First-principles data

Task: estimate the GGA-PBEsol result for TaSr5Sb3O15 [P3m1].
Answer: mean atomic volume 13.3 Å³ per atom

Q: What does MACE-MPA-0 (machine-learned potential) give for GaCoMnTa [F-43m]?
A: The mean atomic volume is 13.3 Å³ per atom.

Q: What does r²SCAN give for GaBiTe2 [R-3m]?
A: The mean atomic volume is 31.1 Å³ per atom.

Q: What does GGA-PBEsol give for Co2Fe2NbZr [Imm2]?
A: The mean atomic volume is 12.9 Å³ per atom.

Task: estimate the OFR2 result for MgCaSrP2 [Cmc21].
Answer: mean atomic volume 24.3 Å³ per atom

Q: What does PET-OMat-S (machine-learned potential) give for Pt5Ni3Si4 [I-42m]?
A: The mean atomic volume is 14.6 Å³ per atom.

Q: What does revTPSS give for TiSiO4 [Pmmm]?
A: The mean atomic volume is 9.3 Å³ per atom.

Q: What does MS-B86bl give for SrMg6Al2 [P4/mmm]?
A: The mean atomic volume is 25.1 Å³ per atom.

Q: What does SevenNet-0 (machine-learned potential) give for Nb2FeO6 [C2/m]?
A: The mean atomic volume is 13.0 Å³ per atom.
Experiment gives Nb2FeO6 (Pbcn) a volume of 11.47 Å³/atom (diffraction).

Task: estimate the GGA-PBEsol result for Zn3BeTeS3 [R3m].
Answer: mean atomic volume 19.9 Å³ per atom

Q: What does GGA-PBEsol give for CsAgCl2 [Cmcm]?
A: The mean atomic volume is 28.5 Å³ per atom.
Experiment gives it a volume of 29.84 Å³/atom (diffraction).

Q: What does HSE give for Ir4Ta2ScYSbP3 [Pm]?
A: The mean atomic volume is 18.4 Å³ per atom.